| Formula | Space group | System | Method | Remark | Result | experimental value |
|---|---|---|---|---|---|---|
| Sn6C5Ge | P3m1 | As on the C site (As_C) (site 5 of 5), on 1 of 15 sublattice sites | rVV10 | - | substitutional energy -0.19 eV | - |
| rock-salt NaF | Fm-3m | - | HSE06@PBE | - | computed direct gap Eg,dir 9.055 eV | band gap 11.6 eV (NaCl structure) |
| Al2B2P3N | P-6m2 | - | LDA | doubtful: it includes the strain energy of another functional's geometry | alloy formation enthalpy from the P-6m2 parent compounds AlBN2 and AlBP2 12.87 meV per atom | - |
| CoPd(10-10) surface | P-3m1 | slab thickness = 4.5 Å | LDA | - | net magnetization 1.07 μB per atom | - |
| Ga4AlP5(1 0 0) surface | I-4m2 | slab thickness = 5.8 Å | PBE+D3(BJ) | - | ionisation energy 5.44 eV | - |
| monoclinic Ga2O3 | - | - | LDA | - | lattice parameter along the a axis 12.14 Å; b 3.020 Å; lattice constant c 5.759 Å; density 6.069 g/cm^3; mean NN distance 1.850 Å; lattice angle β of the conventional cell 103.7 degrees | a = 12.219, b = 3.04, c = 5.805 Å (monoclinic beta, ceramic, powder XRD, on the paper's own axes), density 5.95 g/cm³ (β) |
| As2Te3 | - | neutral Te vacancy (V_Te) (site 2 of 2) in a sheet, calculated in a cell of 30 atoms | PBEsol | doubtful: it relaxed to a cell whose proportions differ from the given one's by over 8% | electron affinity 3.75 eV | - |
| Ti5MoIr6 | Pm | neutral Ir vacancy (site 4 of 6), 24-atom cell | PBEsol | - | electronic DOS in a window of about ±0.4 eV centered on the Fermi energy 0.733 states/eV per atom | - |
| Ga3NO3(0001) surface | P6_3/m | slab thickness = 7.8 Å | PBE+D3(BJ) | - | electron affinity 4.55 eV | - |
| Fe(0 0 1) surface | Fm-3m | slab thickness = 13.6 Å | PBE | doubtful: it includes the strain energy of another functional's geometry | specific surface energy 1.77 J m-2 | Fe (Im-3m): mean surface energy 2 J/m² |
| β-GaSe | - | two-dimensional structure, 2 layers thick | LDA | - | cleavage energy 0.14 J m-2 | - |
| BN | Fmm2 | neutral H interstitial, 24-atom cell | HSE06 | doubtful: the moment doesn't fit the electron count, so bands are partly filled on this k-mesh | computed widest DOS gap near the Fermi level EF 3.961 eV; computed occupied-unoccupied gap 0.000 eV; M_tot per cell 0.750 Bohr magnetons; maximum spin magnetic moment on a single atom 0.068 Bohr magnetons | undoped BN (hexagonal, P63/mmc): band gap 5.97 eV (single crystal) |